Within HSE06 hybrid DFT, Ba2 Cu3 Na1 S5 (C2/m) is found to have a volume of 21.5 Å³/atom. Experiment gives it a volume of 21.12 Å³/atom (150 K, diffraction). Ba2 O11 Te2 V2 (P21/m) was studied in revPBE, where its volume equals 18.0 Å³/atom. As measured, Ba2 O11 Te2 V2 (P21/m) has a volume of 16.18 Å³/atom (293 K, diffraction). Ni1 Si3 Y1 (Cmmm) was studied in MS2, where its volume equals 16.1 Å³/atom. Measurements on Ni1 Si3 Y1 (Amm2) find a volume of 16.59 Å³/atom (diffraction). ScRh3 (Pm-3m) was studied in r2SCAN+D4, where its volume equals 14.6 Å³/atom. When it is measured, the volume is 14.81 Å³/atom (diffraction).